Simulation summary

HSE run on Pt3Ni2Au (P4/mmm), at 7.5 GPa finished: calculated band gap = 0.00 eV
OFR2 run on As1 Ba1 Pt2 (I-42d, #122), -3% [110] uniaxial strain (remark: doubtful) finished: density of electronic states g(E) within roughly 0.2 eV on either side of the Fermi level = 0.291 states/eV per atom
HSE run on Ge4 Hf1 Mo1 Ni2 (P4mm, #99) finished: calculated band gap = 0.00 eV
SevenNet-l3i5 (machine-learned potential) run on Hg2GeTe4 (I-4) (remark: without LO-TO splitting) finished: highest optical phonon frequency at Γ = 208 cm^-1
PET-OMAD-S (machine-learned potential) run on TlGa2AlAs4 (I-42m) finished: bulk elastic modulus = 59 GPa
HISS run on inverse Heusler Fe₂CoSi, +0.75% equibiaxial strain in (001) (remark: doubtful: the run may have ended in a false, metastable or unconverged electronic or spin state) finished: net magnetization = 1.75 μ_B/atom [experiment: unstrained Fe2CoSi (inverse Heusler Xa (Hg2CuTi type), F-43m): saturation moment per atom 1.248 μB]
r²SCAN run on cadmium diarsenide (I4₁22, #98) (remark: without LO-TO splitting) finished: highest optical phonon frequency at Γ = 255 cm^-1
r²SCAN run on Sn3Si6C (Imm2), +3% biaxial strain in the (001) plane (remark: without LO-TO splitting) finished: highest optical phonon frequency at Γ = 457 cm^-1
GGA-PBEsol run on Cs1 F5 Rb1 Sb1 (Amm2, #38), -1.6% equibiaxial strain in (100) finished: total energy per atom referenced to zero strain = 0.822 meV atom⁻¹, average of the two in-plane principal stresses (tension taken as positive) = -0.420 GPa
HSE12s run on ordered Ba₀.₅Ca₀.₅Ag₂Sn₂ (Cmmm, #65) finished: density of electronic states g(E) within roughly 0.4 eV on either side of the Fermi level = 0.324 states/eV per atom
PET-OMat-S (machine-learned potential) run on ordered HfSn₀.₅Ge₀.₅O₄ (Cmm2, #35) finished: bulk elastic modulus = 197 GPa
SevenNet-l3i5 (machine-learned potential) run on Ba2 Hf1 O6 Sc1 (Fm-3m, #225) (remark: without LO-TO splitting) finished: highest optical phonon frequency at Γ = 735 cm^-1
HSE run on BeZn4S3Te2 (R3m), -1% biaxial strain in the (10-10) plane (remark: without LO-TO splitting) finished: highest optical phonon frequency at Γ = 528 cm^-1
MACE-MPA-0+D3(BJ) (machine-learned potential) run on molybdenum dinitride (P-6m2, #187), +1.5% equibiaxial strain in (0001) finished: total energy per atom referenced to zero strain = 5.459 meV atom⁻¹, average of the two in-plane principal stresses (tension taken as positive) = 5.742 GPa
PET-MAD-S 1.6+D3(BJ) (machine-learned potential) run on Be3 Cd2 S1 Te4 (R3m, #160) finished: elastic stiffness coefficient c44 = 21.52 GPa, Poisson's ratio from the Hill-averaged bulk and shear moduli = 0.290, longitudinal sound velocity v_l (polycrystalline) = 4.061 km/s, isotropic aggregate V_S = 2.207 km/s, Debye temperature derived from elastic moduli = 250.7 K
r²SCAN run on Hf1 Mg1 Pt1 Zn1 (F-43m, #216), +1.5% equibiaxial strain in (001) finished: ρ = 11.29 g/cm³, mean nearest-neighbor separation = 2.808 angstrom, shortest Hf nearest-neighbour distance = 2.808 angstrom, maximum first-shell bond length around hafnium = 2.808 angstrom, out-of-plane strain ε_⊥ for the (001) orientation = -2.032 %
N12 run on Ag1 Cu3 V6 (Amm2, #38) finished: density of electronic states g(E) within roughly 0.4 eV on either side of the Fermi level = 0.847 states/eV per atom, mixing energy relative to V₃Ag₂ and V₃Cu₂ in the I4/mmm structure = 28.76 meV atom⁻¹
GGA-PBEsol run on As1 O8 P1 Sr1 Zr1 (Cm, #8) (remark: doubtful) finished: average electron effective mass = 1.32 m_0
r²SCAN run on Cr1 Fe3 V4 (C2, #5) (remark: doubtful: the cell and its end members may not have kept one structure) finished: mixing energy relative to VCr and VFe in the Imma structure = 122.4 meV atom⁻¹
r²SCAN+rVV10 run on ordered Zr₀.₅Hf₀.₅S₁.₅Te₀.₅ (P3m1, #156), -0.5% equibiaxial strain in (0001) finished: lattice parameter a = 3.706 angstrom, cell parameter along the c axis = 12.48 angstrom, ρ = 5.519 g/cm³, mean nearest-neighbor separation = 2.606 angstrom, shortest Zr nearest-neighbour distance = 2.530 angstrom, maximum first-shell bond length around zirconium = 2.530 angstrom
PET-OMat-S (machine-learned potential) run on ordered Al₀.₅In₀.₅N (P-4m2, #115), +2% [100] uniaxial strain finished: cell volume per atom = 13.2 Å3/atom
TASK run on Sb2 Se2 Te1 (R-3m, #166), at 3 GPa finished: calculated direct gap E_g,dir = 0.568 eV
r²SCAN run on Ir1 Rh1 W2 (I4/mmm, #139) finished: phonon resistivity ρ_ph perpendicular to c at T = 300 K = 7.799 μΩ cm, phonon resistivity ρ_ph parallel to c at T = 300 K = 8.354 μΩ cm, electron-phonon coupling constant λ = 0.358, electronic mean free path at T = 300 K = 12.53 nm
GGA-PBEsol run on Cs1 Ir1 S2 (P-3m1, #164) finished: lowest zone-centre optic mode frequency (negative when imaginary) = 56.17 cm^-1, mean clamped-ion dielectric constant = 9.430, polarization-averaged long-wavelength refractive index = 3.071